Simulation summary

| crystal | space group | case | lab value | method | result |
|---|---|---|---|---|---|
| tellurium | P3₁21 | - | band gap 0.32 eV (trigonal, quoted from earlier literature) | GW (G₀W₀@r2SCAN) | calculated band gap 1.05 eV |
| KTlBa₂Br₆ | R3 | - | - | rev-vdW-DF2 | bulk modulus 14 GPa |
| GeBi₄Te₇ | P3̄m1 | +1.5% shear strain between [1-100] and [0001] | unstrained GeBi4Te7 (P-3m1): band gap 0.22 eV (0 K, intrinsic conductivity against temperature) | B3PW91 | calculated band gap 1.35 eV |
| Sc3InBi2O4 | Amm2 | - | - | LDA | volume 17.0 Å³/atom |